Simulation summary

PET-OMat-S (machine-learned potential) run on Ag2 Hf3 Pd1 [P4/mmm] (remark: doubtful: it relaxed to a cell whose proportions differ from the given one's by over 8%) finished: lowest optical phonon at the zone centre (negative if imaginary) = 55.41 cm⁻¹
r2SCAN run on Ba2 S2 Se2 V1 [I4/mmm] finished: computed band gap = 0.0 eV
BEEF-vdW run on Co1 Ta1 [Cmcm] finished: density of states within about 0.2 eV of the Fermi level = 0.572 states/eV per atom, mean Fermi velocity = 2.570 10⁵ m/s
HSE06 run on Al1 Si1 Ta4 [I422] finished: computed band gap = 0.0 eV
r2SCAN run on elpasolite Rb2KGaF6 [Fm-3m] finished: formation energy = -3.1 eV/atom
HSE06 run on alpha-bismuth sesquioxide, -0.8% biaxial strain in the (001) plane finished: computed band gap = 3.4 eV [experiment: unstrained Bi2O3 (α, monoclinic, P21/c): band gap 2.85 eV]
HSEsol+SOC run on ordered FrCs0.5K1.5I3 [C2/m] finished: computed band gap = 4.2 eV
r2SCAN run on Ag2 S3 Ti1 [Cmc2_1] finished: volume = 23 Å³/atom
HSE06 run on ordered Ba0.5Sr0.5MgSe0.5S1.5 [Pmm2] finished: computed band gap = 3.0 eV
PBEsol run on Sr3STe2 [C2/m] finished: computed band gap = 1.5 eV
PET-OMAD-S (machine-learned potential) run on Hf2 N2 Ti1 [R-3m], +1.12% shear strain between [0001] and [1-100] finished: lowest optical phonon at the zone centre (negative if imaginary) = 89.74 cm⁻¹
HSE06 run on Rb2CuBi [Cmcm] finished: density = 4.746 g/cm³, mean distance to the nearest neighbour = 3.149 Å, lattice constant a = 11.30 Å, lattice constant b = 8.100 Å, lattice constant c = 6.783 Å, mean distance from the Cu site to its 2 nearest neighbours = 2.597 Å
HSE06 run on Ga1 O6 Sc1 Zn3 [R3m] finished: computed smallest direct gap = 3.389 eV, hole mass (harmonic mean over directions) = 1.150 m_e
PBEsol run on Ge2 Ni1 Ta1 [P4/mmm] finished: volume = 14 Å³/atom
PET-OMat-S (machine-learned potential) run on C1 Nb2 Sb1 [R-3m] finished: formation energy = -0.4 eV/atom
HSE06 run on Au1 O1 Sc1 Se1 [Cmme] finished: electron effective mass = 0.74 m_e
r2SCAN run on Ag1 Nb1 Ru1 [P6_3/mmc] finished: formation energy = 0.4 eV/atom
rSCAN run on cubic perovskite cesium cadmium trichloride, +3% biaxial strain in the (001) plane finished: computed band gap = 2.1 eV [experiment: unstrained CsCdCl3 (P63/mmc): optical gap 4.75 eV (optical absorption)]
r²SCAN+D3(BJ) run on ordered ZrS0.5Se0.5Te [P3m1] finished: formation energy = -1.4 eV/atom
optPBE-vdW run on ordered Ga0.25Al0.75As0.75Sb0.25 [R3m] finished: formation energy = -0.4 eV/atom
DD-r²SCANH run on vaterite calcium carbonate (Ama2 model) finished: computed band gap = 8.8 eV
PBEsol run on Hf1 O8 Sn3 [C222] finished: lowest optical phonon at the zone centre (negative if imaginary) = 97.85 cm⁻¹, mean lattice thermal conductivity at 300 K = 14.96 W/(m K), mean lattice thermal conductivity at 300 K with a single isotope of each element = 15.16 W/(m K)
PBEsol run on iridium, +0.8% biaxial strain in the (111) plane finished: volume = 14 Å³/atom [experiment: unstrained Ir (Fm-3m): volume 14.15 Å³/atom (diffraction)]
r²SCAN+D3(BJ)-ATM run on InAsO4 [C2221] (remark: doubtful) finished: hole mass (harmonic mean over directions) = 4.604 m_e